First-principles data

monoclinic BaMn2Fe4O11 (space group Cc); r2SCAN+U; atomic volume: 11 Å^3/atom
cubic Gd12Co6Pb (space group Im-3); r2SCAN; atomic volume: 25 Å^3/atom
Ba3Zr2O7 (space group I4/mmm); HSE06; atomic volume: 16 Å^3/atom
cubic AlN (space group F-43m); r2SCAN; atomic volume: 10 Å^3/atom; vs experiment: AlN (P63mc): volume 10.43 Å³/atom (diffraction)
tetragonal Pt4SeS3 (space group P-4m2); r2SCAN; atomic volume: 19 Å^3/atom
rhombohedral Cu3Co3Te2O12 (space group R-3); r2SCAN+U; atomic volume: 11 Å^3/atom
1T-HfS2 (space group P-3m1); rev-vdW-DF2; atomic volume: 22 Å^3/atom
orthorhombic Ca4PdCu3 (space group Pmm2); r2SCAN; atomic volume: 24 Å^3/atom
Zn3In2Te6 (space group R3); HSEsol; atomic volume: 31 Å^3/atom
wolframite-type GaTaO4 (space group P2/c); r2SCAN; atomic volume: 11 Å^3/atom
tetragonal Ag2CdSiO4 (space group I-4); HSE06; atomic volume: 14 Å^3/atom
orthorhombic Ca2ZrO4 (space group Pbam); r2SCAN+rVV10; atomic volume: 13 Å^3/atom